DFT results

formula, symmetry, system, theory, bulk modulus [GPa], experiment
MnGaSb2O6, P1, -, r2SCAN+rVV10, 43, -
fergusonite YNbO4, C2/c, -, r2SCAN meta-GGA, 151, -
CsNaLa2O4, P21/m, -, r2SCAN+rVV10, 68, -
Li2Ta2Se3S, P3m1, -, r2SCAN meta-GGA, 79, -
Tl2HgSe4, Cmc21, -, r2SCAN+rVV10, 31, -
EuSiO3, P212121, -, r2SCAN meta-GGA, 63, -
Sc2Mn3Al4, I4/mmm, -, r2SCAN meta-GGA, 88, -
Pd5PtBi4, Pmm2, spin polarization neglected, r2SCAN meta-GGA, 110, -
BiAl3O6, P-3, -, r2SCAN+rVV10, 72, -
HfP2, Pnma, -, r2SCAN meta-GGA, 137, -
MnFeRh2, Fm-3m, -, r2SCAN meta-GGA, 201, -
YPd2Sn, Fm-3m, -, DFT (PBE), 107, -
Lu3Ir7B2, R-3m, spin polarization neglected, DFT (PBE), 219, -
Ta2RuB2, P4/mbm, -, r2SCAN meta-GGA, 306, -
PtCu2Au2, I4/mmm, -, r2SCAN meta-GGA, 174, -
LuSc2O3Cl3, Pmmn, -, r2SCAN+rVV10, 37, -
alpha-Mg2C3, -, -, r2SCAN meta-GGA, 96, "Mg2C3 (C2/m): bulk modulus = 103 GPa (powder, X-ray diffraction in a diamond anvil cell)"
MoIrSi, Pnma, -, r2SCAN meta-GGA, 275, -
full-Heusler Co2TiSn, -, -, r2SCAN meta-GGA, 172, -
Rb2CdI4, Fd-3m, -, r2SCAN+rVV10, 14, -
B2 NiGa, Pm-3m, -, DFT (PBE), 154, -
K2Ti5O8N2, C2/m, -, r2SCAN+rVV10, 90, -
Hf2TiVMo2, P2221, -, DFT (PBE), 156, -
zinc-blende BeS, F-43m, -, r2SCAN meta-GGA, 97, bulk modulus = 105 GPa